First-principles data

Cu₂Ga₂Hg₂S₅Te in No. 1 by r²SCAN (remark: without LO-TO splitting) → highest zone-center phonon 349 cm-1
AlGa₃P₂Sb₂ in No. 35, uniaxially strained by +4.5% along [001] by r²SCAN (remark: without LO-TO splitting) → highest zone-center phonon 379 cm-1
infinite-layer CuO₂Sr, ε_biax = +1.6% in the (001) plane by r²SCAN (remark: without LO-TO splitting) → highest zone-center phonon 459 cm-1 [experimental value: unstrained CuO2Sr (Cmcm): highest zone-centre phonon 580 cm⁻¹ (single crystal, polarized far-infrared reflectivity fit)]
HfS₃Se₇Zr₄ in No. 156, uniaxially strained by +1% along [11-20] by r2SCAN+D3(BJ) (remark: without LO-TO splitting) → highest zone-center phonon 321 cm-1